{"formula": "orthorhombic sodium ditungstate", "sg": "Cmce, No. 64", "experiment": "volume 14.36 Å³/atom (diffraction)", "xc": "RPBE", "atomic volume [Å³/atom]": 15.9}
{"formula": "Li2ZrF6", "sg": "P-31m", "experiment": "a = 4.98, c = 4.66 Å", "xc": "LDA", "unit-cell parameter a [angstrom]": 4.851, "cell length c [angstrom]": 4.560}